Computed values

| Crystal | Space group | experiment | Functional | Result |
|---|---|---|---|---|
| Cs3Sb2Br9 | No. 164 | a = 7.902, c = 9.712 Å (layered vacancy-ordered perovskite, 300 K, powder XRD) | revPBE | unit cell dimension a 8.471 Å; unit-cell edge length c 10.325 Å |
| cotunnite-type SnCl2 | - | a = 7.793, b = 4.43, c = 9.207 Å (diffraction, on the paper's own axes) | DFT-PBEsol | unit cell dimension a 7.690 Å; b-axis length 4.308 Å; unit-cell edge length c 9.273 Å |
| pyrite-type SiAs2 | - | a = 6.023 Å (diffraction) | vdW-DF3-opt2 | unit cell dimension a 6.082 Å |
| orthorhombic CuTe | - | a = 3.154, b = 4.093, c = 6.962 Å (vulcanite, orthorhombic Pmmn, on the paper's own axes) | r²SCANh | unit cell dimension a 3.205 Å; b-axis length 4.042 Å; unit-cell edge length c 7.331 Å |
| zinc-blende AlSb | - | a = 6.135 Å (zinc blende) | DFT (r2SCAN) | unit cell dimension a 6.177 Å |
| alpha-LiIO3 | - | a = 5.481, c = 5.171 Å (α, single crystal) | revPBE | unit cell dimension a 5.677 Å; unit-cell edge length c 5.572 Å |
| GaSm4SbS9 | No. 41 | a = 13.64, b = 13.983, c = 14.166 Å (293 K, diffraction, on the paper's own axes) | r²SCAN+rVV10 | unit cell dimension a 13.647 Å; b-axis length 14.004 Å; unit-cell edge length c 14.218 Å |
| CuAl2-type NiZr2 | - | a = 6.49, c = 5.252 Å | BEEF-vdW | unit cell dimension a 6.522 Å; unit-cell edge length c 5.257 Å |
| awaruite (Ni3Fe) | - | a = 3.55 Å (cP4) | AM05 | unit cell dimension a 3.486 Å |
| geikielite (MgTiO3) | R-3 | a = 5.054, c = 13.905 Å (geikielite, powder, 298 K, after cooling from 890 C, X-ray diffraction) | revTPSS | unit cell dimension a 5.074 Å; unit-cell edge length c 13.904 Å |
| C40 VSi2 | P6422 | a = 4.572, c = 6.373 Å (C40) | vdW-DF3-opt2 | unit cell dimension a 4.554 Å; unit-cell edge length c 6.351 Å |
| Hg3Se2Br2 | No. 12 | a = 17.529, b = 9.408, c = 9.775 Å (on the paper's own axes) | hybrid DFT (HSE06) | unit cell dimension a 18.175 Å; b-axis length 9.711 Å; unit-cell edge length c 10.047 Å; unit-cell angle β 91.10 deg |
| Hg2SO4 | No. 13 | a = 6.28, b = 4.427, c = 8.367 Å (X-ray diffraction, on the paper's own axes) | BLYP | unit cell dimension a 6.350 Å; b-axis length 4.846 Å; unit-cell edge length c 8.949 Å; unit-cell angle β 92.61 deg |
| monoclinic CePO4 | - | b = 7.025 Å (powder X-ray diffraction, on the paper's own axes) | MS2 | unit cell dimension a 6.440 Å; b-axis length 7.028 Å; unit-cell edge length c 8.191 Å; unit-cell angle β 126.09 deg |
| chalcopyrite AgGaS2 | I-42d | a = 5.75 Å (chalcopyrite, 300 K) | AM05 | unit cell dimension a 5.666 Å; unit-cell edge length c 10.535 Å |
| α-Bi2O3 | No. 14 | a = 5.849, b = 8.166, c = 7.51 Å (monoclinic alpha, P21/c setting, on the paper's own axes) | DFT-PBEsol | unit cell dimension a 5.856 Å; b-axis length 8.097 Å; unit-cell angle β 112.37 deg |
| R-phase FeBiO3 | - | a = 5.572, c = 13.853 Å (295 K, X-ray powder diffraction) | PBE0 | unit cell dimension a 5.578 Å; unit-cell edge length c 13.974 Å |
| MnP-type PdGe | No. 62 | a = 5.782, b = 3.481, c = 6.259 Å (on the paper's own axes) | optB88-vdW | unit cell dimension a 5.874 Å; b-axis length 3.579 Å; unit-cell edge length c 6.336 Å |
| YBCO (Ba2YCu3O7) | - | a = 3.82, b = 3.88, c = 11.662 Å (diffraction, on the paper's own axes) | LAK | unit cell dimension a 3.864 Å; b-axis length 3.918 Å; unit-cell edge length c 11.865 Å |
| alpha-MnAs | P63/mmc | a = 3.724, c = 5.706 Å (α, NiAs type) | RPBE | unit cell dimension a 3.749 Å; unit-cell edge length c 5.584 Å |
| CrCs2O4 | No. 62 | a = 8.363, b = 6.226, c = 11.135 Å (diffraction, on the paper's own axes) | LAK | unit cell dimension a 8.423 Å; b-axis length 6.298 Å; unit-cell edge length c 11.239 Å |
| NaCl-type YbS | - | a = 5.68 Å | BEEF-vdW | unit cell dimension a 5.668 Å |
| C14 YOs2 | P63/mmc | a = 5.303, c = 8.786 Å (MgZn2 type) | DFT (LDA) | unit cell dimension a 5.221 Å; unit-cell edge length c 8.748 Å |
| zabuyelite (Li2CO3) | C2/c | a = 8.345, b = 4.975, c = 6.16 Å (4 K, neutron powder diffraction, on the paper's own axes) | r²SCANh | unit cell dimension a 8.291 Å; b-axis length 4.959 Å; unit-cell edge length c 6.122 Å; unit-cell angle β 114.13 deg |
| RbH3Se2O6 | No. 19 | a = 5.899, b = 6.243, c = 17.909 Å (diffraction, on the paper's own axes) | RPBE | unit cell dimension a 6.363 Å; b-axis length 6.928 Å; unit-cell edge length c 19.246 Å |
| demicheleite-(Cl) (BiSCl) | - | a = 7.75, b = 3.994, c = 9.976 Å (powder X-ray diffraction, on the paper's own axes) | optB86b-vdW | unit cell dimension a 7.804 Å; b-axis length 3.993 Å; unit-cell edge length c 9.887 Å |
| CuSO4 | Pnma | a = 8.409, b = 6.709, c = 4.833 Å (crystal structure refinement, on the paper's own axes) | vdW-DF-cx | unit cell dimension a 8.414 Å; b-axis length 6.644 Å; unit-cell edge length c 4.885 Å |
| K2Ce(PO4)2 | I41/amd | a = 7.032, c = 16.68 Å (diffraction) | vdW-DF3-opt2 | unit cell dimension a 6.870 Å; unit-cell edge length c 17.717 Å |
| rock-salt CrN | No. 225 | a = 4.149 Å (face centred cubic) | PBE+U | unit cell dimension a 4.203 Å |
| chalcopyrite ZnGeAs2 | No. 122 | a = 5.671, c = 11.153 Å (experimental value quoted from earlier work) | DFT (LDA) | unit cell dimension a 5.596 Å; unit-cell edge length c 11.085 Å |
| PbF2 | No. 225 | a = 5.927 Å (β, fluorite type) | PBE0 | unit cell dimension a 5.950 Å |
| 6H-ZnBa3Sb2O9 | - | a = 5.857 Å (6-layer polytype, 295 K, powder X-ray diffraction) | r²SCAN0 | unit cell dimension a 5.833 Å; unit-cell edge length c 14.389 Å |